Calculated properties

* PtRh2O4 [P42/mmc]: DFT (r2SCAN) ΔE$_f$ -0.67 eV/atom
* Li$_2$CaAs$_2$ [I4/mmm, no. 139]: DFT (r2SCAN) ΔE$_f$ -0.94 eV/atom
* Zr5Sn2S12 [P-3m1]: DFT (PBE) ΔE$_f$ -1.31 eV/atom
* magnesium metaborate (MgB$_2$O$_4$) [P2$_1$/c, no. 14]: PBE0 ΔE$_f$ -2.60 eV/atom
* MgSn$_3$ [Pm-3m, no. 221]: DFT (PBE) ΔE$_f$ -0.03 eV/atom
* CsKNaSb [R3m, no. 160]: BEEF-vdW ΔE$_f$ -0.41 eV/atom
* lithium tetrahydridoborate (LiBH$_4$) [Cc, no. 9]: DFT (PBE) ΔE$_f$ -0.33 eV/atom [experiment: LiBH4 (Pnma): formation enthalpy = -190 kJ/mol, or -0.329 eV per atom (at 298 K, by solution calorimetry)]
* Ga$_2$Ni$_2$MnTi [P6$_3$/mmc, no. 194]: DFT (PBE) ΔE$_f$ -0.40 eV/atom
* lithium manganese dioxide (LiMnO$_2$) [Cm, no. 8]: r2SCAN+U+rVV10 ΔE$_f$ -2.15 eV/atom [experiment: LiMnO2 (Pmmn): formation enthalpy = -839.4 kJ/mol, or -2.175 eV/atom (powder, 300 K)]
* ordered W$_{0.5}$Mo$_{0.5}$NiP$_2$ [P-6m2, no. 187]: DFT (r2SCAN) ΔE$_f$ -0.57 eV/atom
* YPaPt$_2$ [Pmc2$_1$, no. 26]: DFT (r2SCAN) ΔE$_f$ -1.19 eV/atom
* RhPS [P2$_1$3, no. 198]: DFT (r2SCAN) ΔE$_f$ -0.85 eV/atom